Computed values

Ba2CrTeO6 in Fm-3m | SevenNet-l3i5 (machine-learned potential) (remark: without LO-TO splitting) | highest phonon wavenumber at q = 0 (without LO–TO splitting) 531 cm^-1
zircon-type lanthanum vanadate, at p = 4.5 GPa | DFT-r2SCAN | static relative permittivity 11.1
fergusonite lutetium niobate in C2/c | DFT-r2SCAN (remark: without LO-TO splitting) | highest phonon wavenumber at q = 0 (without LO–TO splitting) 812 cm^-1
La2PdCuGe2 in P-6m2 | DFT-r2SCAN | length of lattice vector a 4.313 Å | cell parameter along the c axis 8.452 Å | ρ_calc 7.234 g cm⁻³ | mean nearest-neighbour distance 2.747 Å | d_min(La–first shell) 3.262 Å | d_max from La to its first coordination shell 3.269 Å
cuprite cuprous oxide, [110]–[001] shear strain: +3% | DFT-HSE06 | mean nearest-neighbour distance 1.853 Å | d_min(Cu–first shell) 1.851 Å | d_max from Cu to its first coordination shell 1.857 Å
BaLaCu2Bi2 in P-3m1 | SevenNet-0 (machine-learned potential) (remark: without LO-TO splitting) | highest phonon wavenumber at q = 0 (without LO–TO splitting) 133 cm^-1
Cu2CdPbO2Te2 in Fmm2, at 2 GPa | DFT-PBEsol | density of electronic states g(E) within roughly 0.2 eV on either side of the Fermi level 0.320 states/eV per atom
NiPd3O4 in Fmmm | SCAN+rVV10 (remark: doubtful: it includes the strain energy of another functional's geometry) | ΔE_f -0.81 eV atom⁻¹
PdAlTe4 in C2/m, -2.4% biaxial strain in the (001) plane | DFT-PBEsol (remark: without LO-TO splitting) | highest phonon wavenumber at q = 0 (without LO–TO splitting) 295 cm^-1
chalcopyrite silver aluminum selenide in I-42d | DD-RSH-CAM | computed lowest direct band-gap energy E_dir 2.821 eV [experiment: band gap = 2.55 eV]
Nb5TaSn2 in P-4m2 | PET-OMAD-S (machine-learned potential) | bulk elastic modulus 158 GPa
SrBaCu2As2 in P-3m1 | DFT-r2SCAN | lowest zone-centre optic mode frequency (negative when imaginary) 77.77 cm^-1
TaAg2In in F-43m | SCAN | computed electronic band gap 0.00 eV
CuAg3Br4Cl4 in C2/m | rVV10 (remark: doubtful) | lattice constant b 7.286 Å | mean interatomic distance between silver and its 4 nearest neighbouring atoms 2.607 Å | mean interatomic distance between copper and its 4 nearest neighbouring atoms 2.312 Å
Ni2GaSi in P6_3/mmc, using the Ni2GaAl cell parameters | vdW-DF2 | density of electronic states g(E) within roughly 0.2 eV on either side of the Fermi level 0.360 states/eV per atom
Mg3HgO4 in R-3m | DFT-PBEsol | average volume per atom 10.6 Å³/atom
RbCuO2 in Cmcm | DFT-r2SCAN | lowest zone-centre optic mode frequency (negative when imaginary) 69.37 cm^-1
MgH4O2I2 in C2/m | OFR2 | hole effective mass (harmonic mean over directions) 0.954 m_0
LaNiGe in I4_1md | PET-OMat-S (machine-learned potential) | bulk elastic modulus 85 GPa
Cu2CrS4 in P-42m, (001)-plane biaxial strain: +1% | r2SCAN+rVV10 | lowest zone-centre optic mode frequency (negative when imaginary) 96.61 cm^-1
CsLi2LaI6 in R3 | TASK (remark: doubtful) | hole effective mass (harmonic mean over directions) 1.720 m_0
Ga2Al4P3As3 in P3m1 | DFT-r2SCAN | lowest zone-centre optic mode frequency (negative when imaginary) 48.46 cm^-1 | average high-frequency dielectric constant 8.491 | direction-averaged n(0) 2.914
InAl2GaAs2Sb2 in Pm, -0.75% biaxial strain in the (010) plane | DFT-PBEsol | strain energy E_s 1.085 meV atom⁻¹ | average of the two in-plane principal stresses (tension taken as positive) -0.860 GPa
stannite-type CZTSe | GAM (remark: without LO-TO splitting) | highest phonon wavenumber at q = 0 (without LO–TO splitting) 205 cm^-1 [experiment: Cu2ZnSnSe4 (I-4): highest zone-centre phonon = 236 cm⁻¹ (powder, Raman)]
In2AlGaS4 in Cm, -0.5% biaxial strain in the (010) plane | r2SCAN+SOC | average volume per atom 23.8 Å³/atom
TiRuCoGa in F-43m | SevenNet-0 (machine-learned potential) | polycrystalline longitudinal elastic wave velocity v_l 5.649 km s⁻¹ | polycrystalline shear wave velocity 2.475 km s⁻¹ | Debye temperature from elastic wave velocities 349.8 K
MgZnO2 in P3m1 | DFT-PBEsol | average volume per atom 11.8 Å³/atom
Ta5Fe in P4/mmm, (100)-plane biaxial strain: -2.4% | EAM (force field) | average volume per atom 16.4 Å³/atom
MgCdZn2Se3S in Cm | DFT-PBEsol | static relative permittivity 9.4
LaLu3N2Se2F2 in Cm | DFT-PBEsol | bulk elastic modulus 72 GPa
Y3PdAg2 in P4/mmm, at p = 1 GPa | DFT-HSE06 | computed electronic band gap 0.00 eV
Cd2ZnTe3 in P3m1 | DFT-HSE06 | computed electronic band gap 1.54 eV